When CN2Ni [R-3m] is calculated with PET-OMat-S (machine-learned potential), the elastic tensor component C44 is 29.87 GPa, the max. Γ phonon freq. (computed cell) is 2018 1/cm, the Poisson's ratio (Hill) is 0.343, the longitudinal acoustic velocity (polycrystalline average) is 7.099 km/s, the transverse elastic wave velocity in the polycrystal is 3.469 km/s and the Debye temperature derived from elastic moduli is 541.2 K.
When AlAs2NSb2 [P3m1] is calculated with r2SCAN, the E_f is 0.25 eV atom⁻¹.
When Ge4PbSSe4 [R3m] is calculated with PBEsol (remark: without LO-TO splitting), the top zone-centre optical mode is 223 1/cm.
We ran r2SCAN on TiHfSb [I4/mmm] and found that its DOS within ~0.2 eV of E_F is 0.901 states/eV per atom.
When Ga4HgP4S [R3m] is calculated with PET-MAD-S 1.6 (machine-learned potential), the lowest Γ-point phonon frequency excluding acoustic modes (imaginary reported as negative) is 27.70 1/cm.
When NiRhTi2 [P4/mmm] is calculated with HSE06, the Debye temperature derived from elastic moduli is 379.2 K.
We ran r2SCAN on HfMnRhRu [F-43m] and found that its E_f is -0.64 eV atom⁻¹.
We ran r²SCAN+D3(BJ)-ATM on LuNaO6P2 [R3] (remark: without LO-TO splitting) and found that its top zone-centre optical mode is 1267 1/cm.
We ran PBEsol on CsO4Rb2V [I-42m] (at 2.5 GPa) and found that its lowest Γ-point phonon frequency excluding acoustic modes (imaginary reported as negative) is 33.83 1/cm, its ⟨ε_∞⟩ is 3.092, its n_∞ (orientational average) is 1.758 and its birefringence Δn (n_e − n_o) is 0.004.
We ran HSE06 on Co2MnPb3 [Cmmm] and found that its cell volume per atom is 21.8 A^3/atom.
We ran PBEsol on AlAs2Ga3Sb2 [Pmm2] and found that its K_0 is 59 GPa.
We ran r2SCAN on ordered HfS0.25Se1.75 [P3m1] and found that its direction-averaged hole mass m_h (harmonic mean) is 0.289 m_e.
We ran HSE06 on BeMg3STe3 [R3m] and found that its calculated band gap E_g is 2.68 eV.
When S2Se2SnV [P-3m1] is calculated with r²SCAN+rVV10, the E_f is -0.68 eV atom⁻¹.
We ran OFR2 on Ba3OTe2 [P-3m1] and found that its cell volume per atom is 33.4 A^3/atom.
When NbRu2 [Fd-3m] is calculated with r2SCAN (remark: without LO-TO splitting), the top zone-centre optical mode is 290 1/cm.
We ran HSE03 on Cu4Ni [I4/m] (+2.4% biaxial strain in the (001) plane, other dimensions held) and found that its DOS within ~0.2 eV of E_F is 0.318 states/eV per atom, its strain energy E_s is 11.69 meV atom⁻¹ and its avg. in-plane stress (+ = tension) is 6.357 GPa.
When TiCu2Pt2 [I4/mmm] is calculated with PBEsol, the lowest Γ-point phonon frequency excluding acoustic modes (imaginary reported as negative) is 106.5 1/cm.
We ran r²SCAN+D3(BJ)-ATM+SOC on ordered CdS0.2Se0.8 [R3m] and found that its cell volume per atom is 27.8 A^3/atom.
When AgCLu2Ru [P4/mmm] (on the lattice of La2RuAgC) is calculated with PBEsol+SOC, the DOS within ~0.2 eV of E_F is 0.531 states/eV per atom.
Experimentally, unstrained Nb (Im-3m) has a volume of 18.56 Å³/atom (diffraction). We ran EAM (force field) on Nb [Fddd] (+0.75% biaxial strain in the (010) plane) and found that its cell volume per atom is 18.4 A^3/atom.
We ran PET-OMat-S (machine-learned potential) on GaGeInTe3 [I4mm] (-1% biaxial strain in the (100) plane) and found that its cell volume per atom is 28.4 A^3/atom.
When Ag3AtCl2 [Imm2] is calculated with r2SCAN, the electron effective mass is 0.22 m_e.
When CaCdO6SrTe [Cm] is calculated with HSEsol+SOC, the calculated lowest direct band-gap energy E_dir is 3.741 eV and the direction-averaged hole mass m_h (harmonic mean) is 1.094 m_e.